Crystal  Space group  Case  Functional  Remark  Result  measured
triphylite (lithium iron(II) phosphate)  -  -0.8% biaxial strain parallel to (100)  PBE  not the ground state  largest local spin magnetic moment μ_spin 3.601 Bohr magnetons; energy difference ΔE with respect to the unstrained lattice 0.895 meV/atom; avg. in-plane stress (+ = tension) -1.408 GPa  unstrained LiFePO4 (olivine, Pnma): ordered moment = 3.8 μB (for Fe, neutron diffraction)
rubidium iron titanium oxide RbFeTi3O8  Cm  -  PBE+U  -  largest local spin magnetic moment μ_spin 4.280 Bohr magnetons  -
lithium vanadium zinc oxide Li3V3ZnO8  C2/m  -  PBE+U  -  largest local spin magnetic moment μ_spin 1.450 Bohr magnetons  -
sodium copper vanadium oxide Na4CuVO5  Cmcm  -  PBE+U  -  largest local spin magnetic moment μ_spin 1.010 Bohr magnetons  -
strontium manganese fluoride SrMnF5  P212121  -  PBE+U  -  largest local spin magnetic moment μ_spin 3.830 Bohr magnetons  -
silver iron titanium oxide AgFeTiO4  Imma  -  PBE+U  -  largest local spin magnetic moment μ_spin 4.250 Bohr magnetons  -
Fe-Co-In-Al compound Fe2Co4InAl  R-3m  (0001)-plane biaxial strain: +3.6%, cell clamped out of plane  r²SCAN+rVV10  -  largest local spin magnetic moment μ_spin 3.016 Bohr magnetons  -
Gd4B2C3  Pbam  -  PBE+U  -  largest local spin magnetic moment μ_spin 6.960 Bohr magnetons  -
sodium copper cobalt oxide NaCuCoO2  Pnma  -  r2SCAN  -  largest local spin magnetic moment μ_spin 2.170 Bohr magnetons  -
barium niobium manganese oxide Ba5Nb4MnO15  R-3m  -  r2SCAN  -  largest local spin magnetic moment μ_spin 4.480 Bohr magnetons  -
Y-Co-Pd compound YCo3Pd2  P6322  -  PBE  -  largest local spin magnetic moment μ_spin 1.660 Bohr magnetons  -
tantalum nickel aluminum boride Ta3NiAl2B  Fd-3m  -  PBE  -  largest local spin magnetic moment μ_spin 0.000 Bohr magnetons  -
iridium molybdenum oxide IrMoO4  Cmmm  -  PBE  not the ground state; doubtful  largest local spin magnetic moment μ_spin 0.615 Bohr magnetons  -
Mn4CoGeC2  Fmm2  -  PBE  -  largest local spin magnetic moment μ_spin 1.550 Bohr magnetons  -
Cs2KCo2F9  P63/mmc  -  r2SCAN  -  largest local spin magnetic moment μ_spin 3.190 Bohr magnetons  -
lithium cobalt oxide LiCo3O6  C2/m  +2% biaxial strain parallel to (001)  r2SCAN  -  largest local spin magnetic moment μ_spin 0.581 Bohr magnetons  -
rubidium iron chloride RbFeCl3  P63/mmc  (0001)-plane biaxial strain: +2%, cell clamped out of plane  HSEsol  -  largest local spin magnetic moment μ_spin 3.640 Bohr magnetons  unstrained RbFeCl3 (P63/mmc): ordered moment = 2 μB (for Fe, 1.6 K, neutron powder diffraction)
BaCrFeO4  Cm  -  PBE+U  -  largest local spin magnetic moment μ_spin 4.130 Bohr magnetons  -
chromic chloride  -  isolated sheet  PBEsol  -  largest local spin magnetic moment μ_spin 2.631 Bohr magnetons  -
Sr2Ca2Mn9O17  C2  -  r2SCAN  -  largest local spin magnetic moment μ_spin 4.280 Bohr magnetons  -
hafnium manganese phosphide Hf4Mn4P7  I4/mmm  -  PBE  -  largest local spin magnetic moment μ_spin 1.070 Bohr magnetons  -
CrAsO4F  Pnma  -  r2SCAN  -  largest local spin magnetic moment μ_spin 2.100 Bohr magnetons  -
CaNdZnTaO6  F-43m  in the SrNdZnTaO6 lattice  LAK  -  largest local spin magnetic moment μ_spin 2.950 Bohr magnetons  -
manganese bismuth sulfide MnBi2S4  -  isolated sheet, in-plane εxx = εyy = +1%  PBEsol+U  -  largest local spin magnetic moment μ_spin 4.540 Bohr magnetons  -
SbFeO2F2  C2/c  at 8 GPa  LDA  -  largest local spin magnetic moment μ_spin 3.803 Bohr magnetons  -
V2SSe2  P-3m1  under an applied pressure of 1 GPa  LDA  -  largest local spin magnetic moment μ_spin 1.355 Bohr magnetons  -
NiIn2O4  C2  -  r2SCAN  -  largest local spin magnetic moment μ_spin 1.650 Bohr magnetons  -
rubidium strontium vanadium oxide RbSrVO3  Cmce  -  PBE+U  -  largest local spin magnetic moment μ_spin 1.810 Bohr magnetons  -
cesium titanium chromium oxide Cs2Ti4Cr2O13  C2/m  -  r2SCAN  -  largest local spin magnetic moment μ_spin 2.120 Bohr magnetons  -
vanadyl molybdate  P4/n  +1.2% biaxial strain parallel to (001)  HSE06  -  largest local spin magnetic moment μ_spin 1.000 Bohr magnetons  unstrained VMoO5 (P4/n): ordered moment = 0.41 μB (for V, 2 K, neutron powder diffraction)
HgFeAl4Se8  F-43m  -  PBE  -  largest local spin magnetic moment μ_spin 3.336 Bohr magnetons  -
barium palladium chromium oxide Ba3PdCrO6  C2/c  -  r2SCAN  -  largest local spin magnetic moment μ_spin 3.590 Bohr magnetons  -